{"formula": "LiCuO2", "sg": "I41/amd", "xc": "HSE", "enthalpy of formation [eV per atom]": -1.01}
{"formula": "trigonal aluminum(III) oxide (Al2O3)", "sg": "P-3m1", "xc": "r²SCAN", "magnetic moment [μB per atom]": 0.00}
{"formula": "triclinic BaF6Te", "sg": "P-1", "xc": "r²SCAN+rVV10", "bulk elastic modulus [GPa]": 45}
{"formula": "tetragonal As8Mg2Si5", "sg": "P-4", "xc": "HSE", "calculated band gap [eV]": 0.20}
{"formula": "monoclinic Ba3Ga3N5", "sg": "C2/c", "xc": "HSE", "atomic volume [Å^3/atom]": 17.3, "expt.": "volume = 17.38 Å³/atom (293 K, diffraction)"}
{"formula": "triclinic Cu3Nb2O8", "sg": "P-1", "xc": "HSE", "highest Γ-point phonon frequency without LO–TO splitting (HSE06) [1/cm]": 830, "Raman scattering efficiency of the strongest peak above 50 cm⁻¹ (HSE06) [10⁻⁹ per cm and steradian]": 273.8, "total Raman scattering efficiency above 50 cm⁻¹ (HSE06, LO modes excluded) [10⁻⁹ per cm and steradian]": 1359.2, "HSE06 area fraction of the strongest peak in the Raman spectrum [%]": 20, "position of the strongest Raman peak (HSE06) [1/cm]": 830, "expt.": "highest zone-centre phonon = 886 cm⁻¹ (powder, 295 K, Raman)"}
{"formula": "cubic HfMn", "sg": "Pm-3m", "xc": "r²SCAN", "atomic volume [Å^3/atom]": 17.8}
{"formula": "Ga3Al5O12", "sg": "Pm", "case": "temperature: 300", "xc": "Boltzmann equation in PET-MAD, on a structure that the potential relaxed and DFT didn't", "off-diagonal share of the lattice thermal conductivity at room temperature in an MLIP-based BTE calculation [%]": 2.51, "relative weight of the four-phonon channel in the scattering of phonons that carry heat, from MLIP-based Boltzmann transport at room temperature [%]": 3.2, "Λ50 at room temperature (phonon BTE, MLIP) [nm]": 53.2, "300 K lattice thermal conductivity (LTC) along a from the Peierls–Boltzmann equation using a machine-learned potential [W/m-K]": 13.30, "phononic thermal conductivity κph parallel to the crystallographic b axis at room temperature from the BTE with a machine learning potential (MLP) [W/m-K]": 28.56, "lattice thermal conductivity κL in the c direction at room temperature from the phonon BTE with a machine learning interatomic potential [W/m-K]": 16.53}
{"formula": "tetragonal CdCu2O4", "sg": "P4_2/mmc", "xc": "r²SCAN+U", "modulus of rigidity (G) [GPa]": 24, "E-modulus [GPa]": 67}
{"formula": "cubic Cu6P12SSi6Sn4", "sg": "I-43m", "xc": "r²SCAN", "atomic volume [Å^3/atom]": 18.7}
{"formula": "tetragonal Al3Pd4Zn", "sg": "I4/mmm", "case": "(100) slab", "xc": "r²SCAN", "work function φ [eV]": 4.82}
{"formula": "tetragonal O6SbScSn", "sg": "P4_2nm", "case": "temperature: 300", "xc": "r²SCAN", "lattice thermal conductivity κL in the c direction at room temperature from the phonon BTE with the r2SCAN functional [W/m-K]": 29.06, "lattice thermal conductivity enhancement on isotopic purification at room temperature (r2SCAN) [%]": 2.5}
{"formula": "triclinic Cs2I4O11", "sg": "P1", "xc": "HSE", "enthalpy of formation [eV per atom]": -0.54}
{"formula": "tetragonal Cu6Si2Y", "sg": "P4/mmm", "xc": "r²SCAN", "magnetic moment [μB per atom]": 0.00}
{"formula": "rhombohedral Al4C4Mg3S", "sg": "R-3m", "xc": "r²SCAN", "density [g/cm^3]": 2.94, "energy relative to competing phases [meV/atom]": 26, "crystal binding energy relative to isolated atoms [eV per atom]": 4.82}
{"formula": "hexagonal BaCsSb", "sg": "P6_3/mmc", "xc": "r²SCAN", "modulus of rigidity (G) [GPa]": 15, "E-modulus [GPa]": 38}
{"formula": "CdPdO3", "sg": "R-3", "xc": "HSE", "calculated smallest direct gap [eV]": 2.67}
{"formula": "rhombohedral NaSe2Zr", "sg": "R-3m", "xc": "r²SCAN", "calculated band gap [eV]": 0.00}
{"formula": "monoclinic AsLiSe2", "sg": "P2_1/c", "xc": "r²SCAN+rVV10", "density [g/cm^3]": 4.56, "crystal binding energy relative to isolated atoms [eV per atom]": 3.15}
{"formula": "monoclinic BaCu3LaSb4Th", "sg": "Cc", "xc": "HSE", "calculated band gap [eV]": 0.65}
{"formula": "Cu2ZnGaAlSe5", "sg": "P1", "case": "(-122) surface", "xc": "r²SCAN", "γ_surf [J m-2]": 0.49}
{"formula": "orthorhombic HPtY", "sg": "Cmcm", "xc": "r²SCAN", "density [g/cm^3]": 10.44, "energy relative to competing phases [meV/atom]": 94, "crystal binding energy relative to isolated atoms [eV per atom]": 4.97, "electronic density of states at the Fermi level N(EF) [per eV per atom]": 0.16}
{"formula": "orthorhombic AsCuSe", "sg": "Pnma", "xc": "r²SCAN", "density [g/cm^3]": 5.62, "energy relative to competing phases [meV/atom]": -33, "crystal binding energy relative to isolated atoms [eV per atom]": 3.27, "expt.": "AsCuSe (Pbcn): density = 5.5 g/cm³ (single crystal, measured density)"}
{"formula": "Os2TaAl", "sg": "Fm-3m", "xc": "Meep, on r²SCAN+rVV10", "contrast for dense lines and spaces on the mask [%]": 92.4, "mask-induced best-focus difference between two pitches [nm]": 7.5}